Calculations on SnC in #187 with TM (remark: doubtful: it includes the strain energy of another functional's geometry) yield an energy difference ΔE with respect to the R3m phase of 741.4 meV per atom.

Calculations on LaYbH2O4 in #6 (-1.6% biaxial strain in the (100) plane) with RS-DDH yield a strong optical absorption onset E_onset at 10 μm⁻¹ of 7.197 eV, a 589 nm reflectivity of 8.450 %, a refractive index at 589 nm of 1.820, an extinction coefficient at 589 nm of 0.000, a refractive index at 193 nm of 2.119 and an extinction coefficient at 193 nm of 0.005.

Calculations on AgAlO2 in #122 with N12 yield a mean atomic volume of 12.4 Å3/atom. Experiment gives AgAlO2 (P63/mmc) a volume of 11.09 Å³/atom (diffraction).

Calculations on Ba2Ag2ZnO2S2 in #139 with DFT-LDA yield a calculated direct gap Eg,dir of 0.881 eV.

With MACE-MPA-0 (machine-learned potential), we obtain for cubic BaFeO3 in #221 (+1.2% uniaxial strain along [001]) an elastic strain energy of 0.725 meV per atom and an applied uniaxial stress (σ > 0 for tension) of 1.466 GPa.

With DFT-LDA, we obtain for AlB2 in #191 (+3.6% shear strain between [11-20] and [1-100]) an average DOS within approximately ±0.2 eV of the Fermi level of 0.121 states/eV per atom, an elastic strain energy of 8.380 meV per atom and a shearing stress of 8.948 GPa.

With r²SCAN+D3(BJ), we obtain for C14H10N4 in #2 an enthalpy of formation of 0.06 eV/atom.

With PET-MAD-S 1.6 (machine-learned potential), we obtain for Pb2AsP in Amm2 an enthalpy of formation of 0.08 eV/atom.